tetragonal CuMo (P4/mmm) | DFT (PBEsol) | basal-plane ρλ: 4.744 10⁻¹⁶ Ω m² | c-axis resistivity scaling figure of merit (ρ_0λ): 12.15 10⁻¹⁶ Ω m²
NbAl (I41/amd) | DFT (PBE) | density of states N(E) averaged over approximately E_F ± 0.2 eV: 0.544 states/eV per atom | Fermi-surface average of v_F: 4.350 10⁵ m/s
AlB2-type B2Mo, under 20 GPa | DFT (PBEsol) | volume strain ε_V: -5.437 %
L12 Ir3Nb | vdW-DF2 | density of states N(E) averaged over approximately E_F ± 0.2 eV: 0.453 states/eV per atom | Fermi-surface average of v_F: 5.730 10⁵ m/s | G_H: 160.7 GPa | Young's modulus (Voigt–Reuss–Hill average): 398.4 GPa | c11: 418.4 GPa | c12: 173.9 GPa
cubic NbO (Pm-3m), under 1.5 GPa | PET-OMAD-S (machine-learned potential) | volume per atom: 12.2 Å^3/atom [measured: NbO (Pm-3m) at ambient pressure: volume 12.44 Å³/atom (diffraction)]
rhombohedral N3Na (R-3m), under 6 GPa | DFT (r2SCAN) | calculated bandgap energy: 4.11 eV
rock-salt SnAs (Fm-3m), +2% uniaxial strain along [001] | DFT (r2SCAN) | density of states N(E) averaged over approximately E_F ± 0.2 eV: 0.312 states/eV per atom | Fermi-surface average of v_F: 14.89 10⁵ m/s | ħω_p (directional average): 8.723 eV | basal-plane Drude plasma energy ħω_p: 8.840 eV | c-axis unscreened plasma energy: 8.484 eV | ρ_0λ averaged over transport directions: 9.649 10⁻¹⁶ Ω m²
rhombohedral C2SiTi (R3m), +2% uniaxial strain parallel to [1-100] | PET-OMat-S (machine-learned potential) | volume per atom: 12.1 Å^3/atom
tetragonal Ir2Si2Y (I4/mmm) | DFT (r2SCAN) | c-axis resistivity scaling figure of merit (ρ_0λ): 11.89 10⁻¹⁶ Ω m²
cubic CMgNi3 (Pm-3m) | DFT (r2SCAN) | density of states N(E) averaged over approximately E_F ± 0.2 eV: 0.842 states/eV per atom
half-Heusler GeNiTi, under 12 GPa | DFT (PBEsol) (remark: without LO-TO splitting) | top zone-centre optical mode: 322 1/cm
tetragonal OPd (P4_2/mmc), under 10 GPa | DFT (PBEsol) | volume strain ε_V: -4.985 %